Formula	Space group	System	Functional	Calculated bandgap energy [eV]	measured
CrMo3Ru2	R-3m	-1.2% biaxial strain in the (11-20) plane	HISS	0.00	-
MgAl2Se4	I-42m	+3% biaxial strain in the (001) plane, other dimensions held	HSE06	2.84	-
La3LuS4F4	Imm2	-	r2SCAN+D4	2.43	-
ScAgO2	P63/mmc	-	PBEsol	2.24	ScAgO2 (R-3m): optical gap = 3.8 eV (powder, diffuse reflectance)
CaTiSb2	R3m	-	optB86b-vdW	0.00	-
ordered Ag2Si0.5Ge0.5Se2.5S0.5	Cm	-	HSE06	0.28	-
cubic inverse perovskite Sr3SiO	-	-	HSE06	0.27	Sr3SiO (Pnma): band gap = 0.84 eV (powder, diffuse reflectance)
NbTiAl10	P312	-	r2SCAN	0.00	-
hafnium tin carbide	R3m	-	r2SCAN-L	0.00	-
zinc-blende ZnSe	F-43m	-1.5% uniaxial strain along [001]	evGW0@PBEsol	2.49	unstrained ZnSe (F-43m): band gap = 2.58 eV (298 K)
In2Ga2S3Se	Cm	-	HSE12s	1.89	-
RbKAuAs	P21/m	-	DSH	2.04	-
Ti2GaN MAX phase	-	on the lattice of Ti2AlN	HSE06	0.00	-
Nb4N5	I4/m	+1.6% biaxial strain in the (001) plane, other dimensions held	HSE06	0.00	-
barium fluorotitanate	Fm-3m	-	HSE06	7.19	-
PtBiTe	Pmn21	+2.4% uniaxial strain along [001]	MS2	0.00	unstrained PtBiTe (pyrite type): band gap = 0 eV (a metal, no gap)
MnRhBi	F-43m	-	HSE03	0.00	-
Sc2Se2Te	Immm	+1% biaxial strain in the (100) plane	evGW@r2SCAN	2.23	-
ordered ZrPtSe3.5Te0.5	P3m1	+0.5% uniaxial strain along [1-100]	rVV10	0.00	-
MgRuIn	Pmmm	-	HSE06	0.00	-
YIrNiP2	I-4m2	-	HSE06	0.00	-
Ag2ZnPbTe4	I-4	-	GAM	0.00	-
MgCu3	I4/mmm	-	HSE06	0.00	-
ordered Mg0.25Hg0.125Zn0.625Se	P3m1	+3% uniaxial strain along [11-20]	LDA	0.26	-
YHfRu2	P4/mmm	-	PBEsol+DMFT	0.00	-
ordered AlP0.75Sb0.25	I-42m	-	r2SCAN	1.42	-
Mg5ZnO6	P4/mmm	+3% biaxial strain in the (001) plane, other dimensions held	HSE06	4.43	-
CdZn2Se3	P3m1	at 1.5 GPa	GW (G0W0@HSE06)	2.30	-
ordered K0.5Na0.5ZnP	P4mm	-	r2SCAN+D3(BJ)	1.01	-
YZnIn2	P4/mmm	-	AM05	0.00	-
SrNiSi	P4/nmm	-	HSE12s	0.00	-
Mg2C3	C2/m	-	HSE06	2.36	-